| formula | space group | system | functional | volume per atom [Å3/atom] | lab value |
|---|---|---|---|---|---|
| ErFe4Sn12 | Im-3 | - | GGA-PBE | 23.8 | - |
| gallium oxide | R3m | - | DFT-LDA | 10.3 | Ga2O3 (C2/m): volume = 10.44 Å³/atom (273 K, diffraction) |
| ordered HgBeS1.5Se0.5 | P3m1 | - | SevenNet-l3i5 (machine-learned potential) | 21.1 | - |
| Hf4CN3 | I4/mmm | at 4 GPa | r²SCAN | 11.6 | - |
| In4GaAl2P7 | R3m | at 2 GPa | SCAN | 22.7 | - |
| Zr3MoC4 | C2/m | - | MACE-MPA-0 (machine-learned potential) | 12.3 | - |
| Mg4CePtAg2 | R-3m | uniaxial [11-20] strain of -0.5% | PET-OMat-S (machine-learned potential) | 22.5 | - |
| Fe3Pt4Ni5 | Pmmm | - | EAM (force field) | 12.0 | - |
| ordered Cs0.5Rb0.5Fe2As2 | Cmmm | - | GGA-PBE | 21.5 | - |
| ordered Sn0.25Ge0.5625Si0.1875 | P3m1 | uniaxial [0001] strain of +1.5% | GGA-PBEsol | 25.3 | - |
| HfTiC | R3m | - | GGA-PBE | 14.8 | - |
| NaTlO | P6_3mc | (0001) biaxial strain, ε = +1% | GGA-PBEsol | 20.1 | - |
| Zn4Ta2O9 | P-3c1 | -0.5% biaxial strain in the (0001) plane | PET-MAD-S 1.6 (machine-learned potential) | 10.8 | - |
| MgZn2O3 | P3m1 | (0001) biaxial strain, ε = +1.5% | PET-MAD-S 1.6 (machine-learned potential) | 12.0 | - |
| CoRuAl2 | P4/mmm | uniaxial [001] strain of -3% | GGA-PBE | 12.5 | - |
| ordered Hf0.25Zr0.75O2 | Amm2 | (001) biaxial strain, ε = -0.75% | PET-OMAD-S+D3(BJ) (machine-learned potential) | 10.7 | - |
| KScSn2O6 | P4/mmm | - | SevenNet-l3i5 (machine-learned potential) | 13.2 | - |
| CoNiIn | P3m1 | +2% biaxial strain in the (0001) plane | SevenNet-l3i5 (machine-learned potential) | 14.4 | - |
| chalcopyrite zinc germanium arsenide | - | - | DFT-LDA | 22.1 | volume = 22.40 Å³/atom (diffraction) |
| Ca2MnVO6 | P4/mmm | - | SevenNet-0 (machine-learned potential) | 11.3 | - |
| rutile GeO2 | P42/mnm | - | CHGNet 0.3.0 (machine-learned potential) | 9.7 | volume = 9.23 Å³/atom (diffraction) |
| zinc pyroarsenate | C2/m | - | CHGNet 0.3.0 (machine-learned potential) | 12.4 | Zn2As2O7 (C2/c): volume = 12.13 Å³/atom (240 K, diffraction) |
| ordered Ge0.5Si0.5O2 | C2 | uniaxial [001] strain of +1.5% | GGA-PBEsol | 16.7 | - |
| L12 Pt3Zn | - | uniaxial [001] strain of +2% | GGA-PBEsol | 14.6 | unstrained Pt3Zn (Pm-3m): volume = 14.75 Å³/atom (diffraction) |
| GeCSi6 | Cm | -3.6% biaxial strain in the (100) plane | r²SCAN | 17.1 | - |
| BCT-zinc oxide | - | - | GGA-PBE | 13.0 | ZnO (P63mc): volume = 11.80 Å³/atom (diffraction) |
| ordered Cd0.25Zn0.75S0.75Se0.25 | R3m | uniaxial [0001] strain of -1.5% | PET-OMat-S (machine-learned potential) | 22.3 | - |
| TiMo | Cmmm | uniaxial [001] strain of +1% | GGA-PBE | 16.0 | - |
| MgMo4Al | C2/m | (001) biaxial strain, ε = +1.2% | PET-OMat-S (machine-learned potential) | 16.5 | - |
| PbZnSeTe | R3m | at 2 GPa | GGA-PBE | 25.8 | - |
| silver carbonate | C2/m | at 7.5 GPa | r²SCAN | 11.4 | Ag2CO3 (P21/m) at ambient pressure: volume = 12.57 Å³/atom (diffraction) |
| RuB2 | Pmmn | - | optB88-vdW | 9.1 | volume = 8.97 Å³/atom (diffraction) |